| compound | space group | system | functional | remark | result | experimental value |
|---|---|---|---|---|---|---|
| As3LuRh6Sb | P-6m2, hexagonal | - | DFT (r2SCAN) | - | mean atomic volume 16.1 Å³/atom | - |
| NiMnSe3 | P-3m1 | - | r²SCAN+rVV10 | - | ρ_calc 6.33 g/cm^3; energy relative to competing phases 84 meV atom⁻¹; E_coh per atom 3.79 eV atom⁻¹; N(EF) 0.45 per eV per atom | - |
| thallous fluoride | Pbcm, orthorhombic | - | PBE0 | - | mean atomic volume 25.0 Å³/atom | volume 21.68 Å³/atom (diffraction) |
| LaLuO4Sr | Pmc21, orthorhombic | - | hybrid DFT (HSE06) | - | calculated Eg^dir 4.62 eV | - |
| F3MnO4Ti2 | Pmmm, orthorhombic | - | r²SCAN+rVV10 | - | mean atomic volume 11.9 Å³/atom | - |
| CsI3V | P63/mmc, hexagonal | - | HSE06+D3 | - | largest local moment 2.63 Bohr magnetons; saturation magnetic polarisation Js 0.00 T; magnetic energy difference ΔE = E_other − EFM (lowest-energy other order) -87 meV per magnetic atom | ordered moment 1.6 μB (CsNiCl3 type, for V, extrapolated to 0 K) |
| Mn3B10 | P2/m | - | DFT (r2SCAN) | - | formation enthalpy -0.23 eV atom⁻¹ | - |
| Pd2ZrSn | Fm-3m | - | DFT (PBE) | - | formation enthalpy -0.73 eV atom⁻¹ | - |
| Rb3Sb3As4 | R3 | - | DFT (r2SCAN) | - | formation enthalpy -0.36 eV atom⁻¹ | - |
| LiNi2MnO4 | I4/mcm | - | r²SCAN+U | - | mean atomic volume 8.9 Å³/atom | - |
| potassium bromoplatinate | P21/c, monoclinic | - | hybrid DFT (HSE06) | - | calculated Eg^dir 2.35 eV | - |
| Cu3F12Tl4 | R-3, rhombohedral | - | DFT (r2SCAN) | - | formation enthalpy -1.89 eV atom⁻¹ | - |
| LaCo3Ni2 | P6/mmm | compare: mixture | LDA against the same mixture | - | LDA decomposition energy (compound minus competing-phase mixture) 83 meV atom⁻¹ | - |
| BaFe2Se4 | I4/m, tetragonal | - | DFT (r2SCAN) | - | largest local moment 3.27 Bohr magnetons; saturation magnetic polarisation Js 0.00 T | ordered moment 2.09 μB (for Fe, 2 K, neutron powder diffraction) |
| Na4EuSi2Te6 | C2 | - | DFT (PBE) | - | formation enthalpy -0.78 eV atom⁻¹ | - |
| Au2AgIn | Pmmn | - | DFT (r2SCAN) | - | ρ_calc 13.92 g/cm^3; energy relative to competing phases 12 meV atom⁻¹; E_coh per atom 3.19 eV atom⁻¹; N(EF) 0.28 per eV per atom | - |
| cesium chromium trichloride | C2/c, monoclinic | - | DFT (PBE) | - | mean atomic volume 30.1 Å³/atom | CsCrCl3 (P63mc): volume 28.38 Å³/atom (diffraction) |
| FeIKO6 | P312, trigonal | - | r²SCAN+U | the magnetic order is undecided | net magnetization 0.44 μB/atom | - |
| platinum(IV) oxide | Pbcn, orthorhombic | - | r²SCAN+rVV10 | - | net magnetization 0.00 μB/atom | - |
| Fe2Ge2LiSc | Pmn21, orthorhombic | - | DFT (r2SCAN) | - | calculated energy band gap 0.00 eV | - |
| FRh2S | P-6m2, hexagonal | - | DFT (PBE) | - | bulk modulus B0 116 GPa | - |
| NiAs-type manganese monoxide | - | - | r²SCAN+U | - | mean atomic volume 11.0 Å³/atom | MnO (Fm-3m): volume 10.96 Å³/atom (diffraction) |
| GeSe3Tl2 | P-1, triclinic | - | HSEsol | - | net magnetization 0.00 μB/atom | - |
| AgFe3Na2O6 | R-3m, rhombohedral | - | r²SCAN+U | the magnetic order is undecided | largest local moment 4.03 Bohr magnetons; saturation magnetic polarisation Js 0.00 T; magnetic energy difference ΔE = E_other − EFM (lowest-energy other order) -2 meV per magnetic atom | - |